Computed values

With DFT (r2SCAN), we obtain for a lead-on-gallium substitution (Pb_Ga) in GaP (1 out of 16) a calculated widest gap near the Fermi level of 0.985 eV and a calculated gap between filled and empty levels of 0.000 eV. When undoped GaP (cubic, F-43m) is measured, the band gap is 2.26 eV (300 K).

Calculations on a bismuth-on-germanium substitution (Bi_Ge) in GeSi2O6 (C2) (1 out of 4) with MACE-MPA-0 (machine-learned potential) yield a substitution energy of 3.20 eV.

Calculations on a neutral Cd vacancy in SnCdTe2 (R-3m) (28-atom cell, from the pure elements) with PET-MAD-S 1.6 (machine-learned potential) yield a defect formation energy of 0.74 eV.

Calculations on the (001) facet of MnP-type RhGe (9.7 Å thick) with DFT-PBE yield a density of states within about 0.2 eV of the Fermi level of 0.560 states/eV per atom.

Calculations on the (110) surface of SnSiO4 (C2221) (10.2 Å film) with DFT-PBEsol yield an ionization energy of 8.37 eV.

With SCAN, we obtain for the (101) facet of YOCl (P4/nmm) (9.9 Å thick) an electron affinity of 1.78 eV.

Calculations on ReTe2 (Pa-3) with DFT-PBE (remark: doubtful) yield a density of states within about 0.4 eV of the Fermi level of 0.974 states/eV per atom.

With PBE+D3(BJ), we obtain for Ag (Fm-3m) a volume of 16.8 Å³/atom. As measured, Ag (Fm-3m) has a volume of 17.06 Å³/atom (diffraction).

Calculations on Ga2Li2SO3 (Pc) with SevenNet-0 (machine-learned potential) yield a volume of 13.2 Å³/atom.

With DFT-PBE, we obtain for a neutral molybdenum vacancy (V_Mo) in Mo4YN5 (P4/mmm) (30-atom cell, chemical potentials of the pure elements) (remark: doubtful: it includes the strain energy of another functional's geometry) a defect formation energy of 1.43 eV.

With DFT-PBEsol, we obtain for NiFeMg2F8 (Immm) an energy of formation of -2.65 eV/atom.

Calculations on the (11-20) facet of ordered Mg0.2Cd0.4Zn0.4Te (R3m) (4.5 Å thick) with hybrid DFT (HSE06) yield a calculated smallest direct gap of 3.078 eV.

With DFT (r2SCAN), we obtain for ordered AlP0.5Sb0.5 (P3m1) a lattice constant a of 4.102 Å and a lattice constant c of 6.787 Å.

Calculations on ordered Hf0.5Zr0.5O2 (P21/c) with PET-OMat-S (machine-learned potential) yield a volume of 12.9 Å³/atom.

With DFT-PBEsol, we obtain for neutral aluminum on the ruthenium site (Al_Ru) in Al2Ru (I4/mmm) (supercell size: 27 atoms) (remark: doubtful) a net spin moment of the cell of 0.003 μB and a largest spin moment on one atom of 0.001 μB.

With DFT (r2SCAN), we obtain for ordered Zr0.5Ti0.5Si2 (F222) a density of states within about 0.4 eV of the Fermi level of 0.315 states/eV per atom.

Calculations on the (11-20) facet of ZnCdSrAs2 (P3m1) (8.6 Å thick) with DFT-PBEsol yield an electron affinity of 3.38 eV.

Calculations on a niobium-on-molybdenum substitution (Nb_Mo) (site 1 of 4) in ordered MoS0.75Se1.25 (P3m1) (1 out of 12) with r²SCAN+D3(BJ) yield a lattice constant a of 3.267 Å, a lattice constant c of 25.35 Å, a mean distance from the doped site to its 6 nearest neighbours of 2.503 Å and a change in volume per atom of 0.454 %.

With DFT (r2SCAN), we obtain for a neutral V-on-Si antisite in VCoSi (F-43m) (24-atom cell, from the pure elements) (remark: doubtful: it includes the strain energy of another functional's geometry) a defect formation energy of 3.72 eV.

Calculations on a neutral oxygen vacancy (V_O) (site 2 of 2) in Mn2SrO4 (C2/c) (28-atom cell, chemical potentials of the pure elements) with DFT (r2SCAN) (remark: doubtful: it includes the strain energy of another functional's geometry) yield a defect formation energy of 4.00 eV.

With DFT-PBEsol, we obtain for the (100) surface of RuIr (C2/m) (13.2 Å film) a mean distance to the nearest neighbour of 2.634 Å, a distance between the film's outermost nuclei of 10.85 Å and a shortest distance between two atoms of 2.606 Å.

Calculations on an atomically thin sheet of ordered MoSe0.5Te1.5 (Pm) (1-layer slab) with PBE+D3(BJ) yield an energy of formation of -0.26 eV/atom.

Calculations on the (110) surface of rock-salt ZrN (Fm-3m) (8.0 Å film) with SevenNet-0 (machine-learned potential) yield a surface energy of 2.12 J/m2.

With DFT-PBEsol, we obtain for the (010) facet of Ta2O5 (Pmmn) (6.6 Å thick) an electron affinity of 3.81 eV. Experimentally, Ta2O5 (phase not stated) has an electron affinity of 3.3 eV.

Calculations on an arsenic-on-selenium substitution (As_Se) in BiSeI (Pnma) (As doping level: 25%) with optB86b-vdW yield a calculated widest gap near the Fermi level of 0.756 eV and a calculated gap between filled and empty levels of 0.000 eV. When undoped BiSeI (Pnma) is measured, the optical gap is 1.32 eV (light polarised E perpendicular to c).

With DFT-PBE, we obtain for the (100) facet of Mo2WNa3O6 (C2/m) (10.1 Å thick) a work function of 3.13 eV.

Calculations on an atomically thin sheet of P2Se3 (P21/c) (2 layers thick) with PET-OMAD-S+D3(BJ) (machine-learned potential) yield a cleavage energy of 0.62 J/m2.

With HSE06@PBE, we obtain for the (0001) facet of low quartz (SiO2) (9.1 Å thick) an electron affinity of 4.12 eV. As measured, SiO2 (phase not stated) has an electron affinity of 0.9 eV.

Calculations on a neutral Pd vacancy (6-fold site) in KPd2O3 (R-3m) (24-atom cell) with vdW-DF-C09 (remark: doubtful: the moment doesn't fit the electron count, so bands are partly filled on this k-mesh) yield a net spin moment of the cell of 1.394 μB and a largest spin moment on one atom of 0.206 μB.

Calculations on TiO2 (P42/nmc) with SevenNet-0 (machine-learned potential) yield a volume of 10.1 Å³/atom. In experiments on TiO2 (P42/mnm), the volume is 10.38 Å³/atom (diffraction).

Calculations on Rh3CuPd2 (P-62m) with DFT (LDA) yield a net moment of 0.18 μB/atom.

Calculations on As substituting for Te (site 3 of 3) in Mo2STe3 (P3m1) (1 in 12) with DFT (LDA) (remark: doubtful: it includes the strain energy of another functional's geometry) yield a substitution energy of 0.25 eV.